Computed values

Calculations on the (11-20) surface plane of rhombohedral TiSiC₂ in R3m (film 8.0 angstroms in thickness) with PBE yield a valence band maximum below the vacuum level of 4.23 eV.

With rev-vdW-DF2, we obtain for a 2D form of orthorhombic GeS (layer count 2) a valence band maximum below the vacuum level of 5.12 eV. In the lab, GeS (orthorhombic layered, Pnma) shows an ionisation energy of 5.74 eV (XPS).

Calculations on the (11-20) surface plane of trigonal GeSiCSn in P3m1 (film 7.4 angstroms in thickness) with rev-vdW-DF2 yield a valence band maximum below the vacuum level of 4.72 eV.

Calculations on the (11-20) surface of WAlN2 in P3m1 (6.0 Å film) with vdW-DF-C09 yield a valence band maximum below the vacuum level of 3.91 eV.